First-principles data

Formula; Symmetry; Case; Method; Remark; Highest zone-center phonon [cm-1]; lab value
orthorhombic AuAlS₂; Pccm; -; MACE-MPA-0+D3(BJ) (machine-learned potential); without LO-TO splitting; 484; -
HfIr2In; Fm-3m; -; DFT-PBEsol; without LO-TO splitting; 172; -
Ni4BC; P4/mmm; on the lattice of Ag4BC; DFT (r2SCAN); without LO-TO splitting; 182; -
Ba2SrAs2O8; R-3m; -; PET-MAD-S 1.6+D3(BJ) (machine-learned potential); without LO-TO splitting; 883; -
tetragonal Ga₃B₄P₇; I-4m2; -3% equibiaxial strain in (100), other strain components zero; DFT-PBEsol; without LO-TO splitting; 739; -
monoclinic BaPbCdO₂Br₂; Cm; -; DFT (r2SCAN); without LO-TO splitting; 504; -
trigonal InGaPSb; P3m1; [0001], [1-100] shear strain component = +6.75%; DFT-PBEsol; without LO-TO splitting; 326; -
orthorhombic ZnSnPAs; I2₁2₁2₁; -; DFT-PBEsol; without LO-TO splitting; 322; -
orthorhombic RuIr₅; Cmmm; +3% equibiaxial strain in (001), other strain components zero; DFT (r2SCAN); without LO-TO splitting; 186; -
rhombohedral ordered Ba₀.₈Ca₀.₂S; R-3m; -; DFT (r2SCAN); without LO-TO splitting; 275; -
trigonal NiAuPb₂; P-3m1; -3.6% equibiaxial strain in (10-10), other strain components zero; DFT-PBEsol; without LO-TO splitting; 256; -
tetragonal Zr₃Sc₂Zn; P4/mmm; -; PET-OMAD-S (machine-learned potential); without LO-TO splitting; 179; -
WPd2; Immm; -; EAM (force field); without LO-TO splitting; 166; -
tetragonal Hg₂CuSbS₄; I-42m; -; DFT-PBEsol; without LO-TO splitting; 288; -
orthorhombic ordered Sn₃Te₀.₅Se₁.₅; Amm2; -; rVV10; without LO-TO splitting; 149; -
trigonal ordered AlP₀.₅Sb₀.₅; P3m1; +3% (0001) biaxial strain; DFT-PBEsol; without LO-TO splitting; 401; -
monoclinic ScSbTi₄O₁₁; Cm; -; DFT (r2SCAN); without LO-TO splitting; 933; -
tetragonal Ca₂IrCdC; P4/mmm; -; hybrid DFT (HSE06); without LO-TO splitting; 727; -
tetragonal SrFePtP₂; I-4m2; -; DFT (r2SCAN); without LO-TO splitting; 399; -
NbMo2; P4/nmm; -; DFT-PBEsol; without LO-TO splitting; 260; -
Na4RaP2; R-3m; -1% uniaxial strain along [1-100]; DFT (r2SCAN); without LO-TO splitting; 249; -
LuHAt2; P63/mmc; at 2 GPa; rVV10; without LO-TO splitting; 848; -
NiAs-type barium monoxide; -; -2.4% [1-100] uniaxial strain; WC; without LO-TO splitting; 433; unstrained BaO (Fm-3m): highest zone-centre phonon 146 cm⁻¹ (infrared TO mode)
cubic TiNbMo₄; F-43m; -; DFT (r2SCAN); without LO-TO splitting; 363; -